crystal & space group & functional & remark & result & observed \\
\hline
O1 Pb1 & P4₂/mmc & PET-OMat-S (machine-learned potential) & - & volume 21.0 Å³ per atom & O1 Pb1 (P4/nmm): volume 19.83 Å³/atom (295 K, diffraction) \\
Heusler MnNi₂Sb & Fm-3m & DFT (PBE) & - & magnetic moment 0.99 μB per atom & saturation moment per atom 0.925 μB (low-temperature magnetization) \\
Co1 Fe1 Mn1 & P3m1 & PET-OMat-S (machine-learned potential) & - & elastic constant C44 108.4 GPa; Poisson's ratio (Hill average) 0.234; longitudinal speed of sound in a polycrystal 6.223 km/s; transverse speed of sound in a polycrystal 3.667 km/s; elastic Debye temperature 555.9 K & - \\
Cs1 F6 Hf1 Tl1 & P3m1 & PET-MAD-S 1.6 (machine-learned potential) & without LO-TO splitting & highest zone-center phonon 568 cm⁻¹ & - \\